DFT results

compound, symmetry, case, theory, remark, computed band gap [eV], measured
thortveitite-type manganese pyroarsenate, -, -, HSE06 hybrid DFT, not the ground state, 2.87, -
lead diselenide(100) slab, I4/mcm, film 9.6 angstroms in thickness, HISS+SOC, -, 0.22, -
InGaTe2, P3m1, -, HSEsol, -, 0.88, -
ScYAsBi, R3m, -, r2SCAN meta-GGA, -, 0.00, -
BaMgO2(100) slab, P4/nmm, film 7.8 angstroms in thickness, HISS, -, 4.34, -
Hf3ZrIn3(0001) slab, P63/m, film 7.5 angstroms in thickness, HISS, -, 0.00, -
GaNbO4, I41md, "(110) surface, 4.6 Å film", HSEsol, -, 5.01, -
Mg4Cu3Ge, C2/m, -, DFT (PBEsol), -, 0.00, -
SrCaScAg4Ge3, I212121, -, HISS, -, 0.00, -
Ba2CdB2O6, C2/m, -, DFT (PBEsol), -, 3.27, -
CrV2MoN4, P3m1, "(11-20) surface, 6.8 Å film", HISS, -, 0.00, -
MgLu2TiO6, P21/c, -, HSE06 hybrid DFT, -, 5.09, -
Ra2PdO3, Immm, -, r2SCAN meta-GGA, doubtful: the gap is so narrow that the bands may be crossed or inverted, 0.11, -
Ca2Ni3CuSi2(11-20) slab, P3m1, film 7.9 angstroms in thickness, DFT (PBEsol), -, 0.00, -
Cs2CaClI3(010) slab, Immm, film 15.1 angstroms in thickness, DFT (PBEsol), -, 3.81, -
Cd2Zn3Se5, I-4m2, -, GAM, -, 1.05, -
UPt3(0001) slab, P63/mmc, film 5.0 angstroms in thickness, mBEEF, -, 0.00, "bulk UPt3 (P63/mmc): band gap = 0 eV (a metal, no gap)"
Mg3CdTi4N8, P1, -, HSE06 hybrid DFT, -, 3.27, -
BeCdHg3S5, P1, -, HSE06 hybrid DFT, -, 1.51, -
IrRhCoNi, R3m, -, HSE06 hybrid DFT, -, 0.00, -
GaAl3BAs5, Imm2, -, HSE12s, -, 1.43, -
TiCu2(10-10) slab, P63/mmc, film 4.2 angstroms in thickness, HSE12, -, 0.00, -
ZrSnTe3S, -, nanosheet, HSE12s, -, 0.00, -
ScTlGeCl6, -, "(11-20) film, about 10 Å thick (on the ordered crystal's own axes)", HSE06 hybrid DFT, -, 4.15, -